r²SCAN+rVV10 predicts that Sn3Ge7 (No. 160) (remark: doubtful: it includes the strain energy of another functional's geometry) has a formation energy of 0.10 eV per atom.
PBEsol gives rutile titanium dioxide (No. 136) a formation energy of -3.24 eV per atom. Measurements on it find a formation enthalpy of -3.261 eV/atom (298 K, CODATA review of thermochemical data).
PET-OMat-S (machine-learned potential) gives MnCo2Ni (Pmma) a formation energy of 0.01 eV per atom.
vdW-DF predicts that Hf2SnSe6 (No. 164) has a formation energy of -1.05 eV per atom.
PBE predicts that Pt3Zn3Ge2 (Pm) (remark: doubtful: it includes the strain energy of another functional's geometry) has a formation energy of -0.30 eV per atom.
r2SCAN predicts that Ge5Si7 (No. 8) (remark: doubtful: it includes the strain energy of another functional's geometry) has a formation energy of 0.03 eV per atom.
PBEsol predicts that Hf2ZrTiSi4 (No. 25) has a formation energy of -0.57 eV per atom.
PBE predicts that CoPdB (No. 46) (remark: doubtful: it includes the strain energy of another functional's geometry) has a formation energy of 0.00 eV per atom.
PET-OMat-S (machine-learned potential) gives Au2GeS3 (Cc) a formation energy of -0.09 eV per atom.
SevenNet-l3i5 (machine-learned potential) predicts that LiGaS2 (P3m1) has a formation energy of -0.72 eV per atom.
rev-vdW-DF2 gives Ta3Nb3C2As4 (No. 164) (remark: doubtful: it includes the strain energy of another functional's geometry) a formation energy of -0.27 eV per atom.
SevenNet-0 (machine-learned potential) predicts that barium orthogermanate (Ba2GeO4) (No. 62) has a formation energy of -2.52 eV per atom.
optB88-vdW predicts that Ba3GeS4 (No. 221) has a formation energy of -1.79 eV per atom.
r²SCAN+rVV10 gives CoNi3GeSi3 (No. 6) (remark: doubtful: it includes the strain energy of another functional's geometry) a formation energy of -0.42 eV per atom.
PBEsol predicts that InGaTe2 (No. 23) has a formation energy of -0.23 eV per atom.
PBE gives tungsten digermanide (WGe2) (No. 139) a formation energy of 0.14 eV per atom.
PBE+U gives Li5Mn3Si2O10 (P1) a formation energy of -2.46 eV per atom.
PBEsol predicts that AuAsP2O7 (No. 5) has a formation energy of -1.46 eV per atom.
r2SCAN predicts that CuAsTe2 (R-3m) has a formation energy of 0.06 eV per atom.
PET-OMAD-S (machine-learned potential) gives ZrNbSiGe (Pmmm) a formation energy of -0.48 eV per atom.
PBEsol predicts that NbV3O8 (No. 65) has a formation energy of -2.51 eV per atom.
LDA gives In3GaAlN5 (No. 8) (remark: doubtful: it includes the strain energy of another functional's geometry) a formation energy of -0.33 eV per atom.
MACE-MPA-0 (machine-learned potential) gives Ge2HfN4 (No. 11) a formation energy of -0.54 eV per atom.
PBE gives Ag3In3PbSb (No. 6) a formation energy of 0.03 eV per atom.
revPBE predicts that TiVO4 (C2/c) (remark: doubtful: it includes the strain energy of another functional's geometry) has a formation energy of -2.60 eV per atom.
SevenNet-l3i5 (machine-learned potential) predicts that TeO2 (P42/mnm) has a formation energy of -0.81 eV per atom. As measured, TeO2 (P41212) has a formation enthalpy of -322.4 kJ/mol (298 K).
PBEsol gives Ti2CoAl (No. 123) a formation energy of -0.30 eV per atom.
PET-MAD-S 1.6 (machine-learned potential) predicts that Mg6S5Se (P3m1) has a formation energy of -1.64 eV per atom.
LDA predicts that half-Heusler TiPtGe (remark: doubtful: it includes the strain energy of another functional's geometry) has a formation energy of -0.88 eV per atom.
SevenNet-l3i5 (machine-learned potential) gives Eu3In2O5F2 (No. 139) a formation energy of -2.44 eV per atom.
revPBE predicts that strontium peroxide (SrO2) (No. 139) has a formation energy of -1.97 eV per atom. Experiment gives SrO2 (I4/mmm) a formation enthalpy of -153.6 kcal/mol, or -2.22 eV/atom (298 K).
PBEsol gives Bi2Se3 (R-3m) a formation energy of 0.01 eV per atom. In the lab, it shows a formation enthalpy of -33.5 kcal/mol (298 K, high-temperature calorimetry).